DFT results

vdW-DF-cx run on Mg2Si [Fm-3m] finished: elastic constant C33 = 117 GPa, elastic constant C44 = 45.6 GPa, elastic constant C66 = 45.6 GPa; vs measured: C44 46.4 GPa (sound velocities)
r2SCAN0 run on rock-salt magnesium monosulfide [No. 225] finished: highest phonon at Γ with LO-TO splitting = 417 cm⁻¹, LO phonon at Γ = 417 cm⁻¹; vs measured: zone-centre LO phonon 430 cm⁻¹ (NaCl type)